Ge1 Hf1 O8 Si1 Sn1 in C2
functional: DFT-r2SCAN
remark: doubtful: it includes the strain energy of another functional's geometry
mixing energy relative to Sn2GeSiO8 and Hf2GeSiO8 in the C2 structure: 13.47 meV atom⁻¹

(10-10)-oriented hcp ruthenium surface, 7.1 Å film
functional: DFT-PBE
average nearest-neighbour interatomic distance: 2.622 Å
slab thickness between the outermost nuclei: 5.233 Å
minimum atomic pair distance r_min: 2.621 Å

Nb2O5 (niobium pentoxide), neutral Vac(Nb) (5-fold site) in a sheet, 28-atom cell
functional: DFT-PBEsol
remark: doubtful
ionisation energy: 9.00 eV

Ag1 Al6 Au1 Hf4 in C2/m, neutral Vac(Al) (next to 4 Al and 2 Au), 36-atom cell, from the pure elements
functional: DFT-PBEsol
defect formation enthalpy ΔHf: 2.44 eV

PbBr2 (lead bromide) in Cmce, isolated sheet, 4 layers
functional: DFT-HSE06
calculated direct gap Eg,dir: 3.523 eV
experimental value: bulk PbBr2 (Pnma): band gap = 4.1 eV (8 K, two-photon excitation spectroscopy)

Cs2ReCl6 (cesium hexachlororhenate) in Fm-3m, Se(Cl), 1 in 24
functional: MACE-MPA-0 (machine-learned potential)
substitution energy E_sub: 1.74 eV

Al2 Mg3 S6 in Pnnm
functional: DFT-PBE
mean atomic volume: 20.8 A^3/atom

AlAs, (10-10) film, about 14 Å thick, with N for the outermost As
functional: DFT (LDA)
ionisation energy: 4.93 eV

Li4NCl in R-3m, (11-20) surface, 7.2 Å film
functional: DFT-PBEsol
surface formation energy: 0.58 J/m²

(11-20)-oriented Al1 B1 N1 P1 surface in P3m1, 7.9 Å film
functional: HSE06@PBE
E_vac − E_CBM: 3.18 eV

4H-lead iodide, Cu(Pb), 1 in 8
functional: PBE+D3
remark: doubtful: it includes the strain energy of another functional's geometry
substitution energy E_sub: 2.70 eV

Ga5 In1 N6 in P3m1, neutral Vac(Ga) (site 2 of 5), 36-atom cell, from the pure elements
functional: DFT-r2SCAN
defect formation enthalpy ΔHf: 8.14 eV

(001)-oriented Pd1 S1 Se1 surface in P2_1/c, 8.5 Å film
functional: DFT-PBEsol
work function: 4.86 eV

(11-20)-oriented S1 Te1 Zn2 surface in P3m1, 4.0 Å film
functional: HSE03
calculated direct gap Eg,dir: 3.692 eV

(010)-oriented Al1 In2 P1 Sb2 surface in Imm2, 4.4 Å film
functional: DFT-PBE
remark: doubtful: it includes the strain energy of another functional's geometry
surface formation energy: 0.37 J/m²

(001)-oriented diamond-cubic germanium surface, 4.3 Å film, hydrogen-capped
functional: DFT-PBE
slab thickness between the outermost non-H nuclei: 2.782 Å
closest contact distance among atoms other than hydrogen: 2.468 Å

(11-20)-oriented Al1 Ga1 P2 surface in P3m1, 7.7 Å film
functional: DFT-PBEsol
ionisation energy: 5.71 eV

(100)-oriented O4 Ru1 W1 surface in Cmmm, 3.4 Å film
functional: DFT-PBE
near-Fermi-level density of states (DOS, window half-width ≈ 0.2 eV): 1.070 states/eV per atom

Y3Sc4InN8 in Pmmm
functional: B3LYP
remark: doubtful
calculated largest gap near EF: 1.721 eV

Ga2AlPAs2 in Pm, neutral P-on-Al antisite (next to 1 As and 3 P), 24-atom cell, from the pure elements
functional: PBEsol+D3(BJ)
remark: doubtful: it includes the strain energy of another functional's geometry
defect formation enthalpy ΔHf: 2.56 eV

Co (cobalt) in Fm-3m, (111)-oriented surface, 10.1 Å film
functional: RPBE
calculated bandgap energy: 0.00 eV
experimental value: bulk Co (A1, Fm-3m): band gap = 0 eV (metallic, no gap)

C1 Ge3 Si4 Sn2 in Cm
functional: MACE-MPA-0 (machine-learned potential)
mean atomic volume: 21.3 A^3/atom

(110)-oriented Cu1 Sn4 surface in Ccce, 5.7 Å film
functional: DFT-PBE
work function: 4.25 eV

Ge2 S1 Se1, isolated sheet
functional: HSEsol
remark: doubtful: it includes the strain energy of another functional's geometry
mixing enthalpy ΔH_mix with respect to GeSe and GeS in the same 2D structure: 12.51 meV atom⁻¹

C3 Hf1 Nb1 Ti1 in P3m1
functional: DFT-PBE
ΔHf: -0.84 eV per atom

GaSBr in Pmmn, sheet, 1 layer
functional: PBE+D3(BJ)
calculated bandgap energy: 1.45 eV

MgGeAs2 in I-42d, (110) surface, 10.6 Å film
functional: DFT-PBEsol
surface formation energy: 0.66 J/m²

(010)-oriented Ge1 Si3 W2 surface in Cmmm, 11.9 Å film
functional: DFT-PBE
work function: 4.40 eV

Hf1 N1 Ti1 in Pmn2_1, neutral N(i), 24-atom cell
functional: DFT-PBE
near-Fermi-level density of states (DOS, window half-width ≈ 0.4 eV): 0.505 states/eV per atom

Al4 Cd2 O1 S7 in R3m
functional: DFT-r2SCAN
theoretical density: 3.755 g/cm^3
average nearest-neighbour interatomic distance: 2.295 Å
cell parameter a: 7.051 Å
cell parameter along the c axis: 17.66 Å
mean nearest-neighbour (NN) distance of oxygen for a coordination number of 4: 2.126 Å
mean nearest-neighbour (NN) distance of sulfur for a coordination number of 4: 2.435 Å

Li3PSe4 (lithium tetraselenophosphate) in I-42m
functional: DFT (LDA)
c33: 33.52 GPa
c44: 15.91 GPa
Γ-point frequency of the computational cell's topmost phonon branch: 430.1 1/cm
Voigt-Reuss-Hill Poisson ratio ν_VRH: 0.372
longitudinal wave velocity of the polycrystalline aggregate: 3.535 km s⁻¹
transverse acoustic velocity vT in polycrystalline form: 1.595 km s⁻¹

trigonal tellurium in P3_121, P(Te), 1 in 27
functional: r2SCAN+D3(BJ)
remark: doubtful: it includes the strain energy of another functional's geometry
substitution energy E_sub: 0.76 eV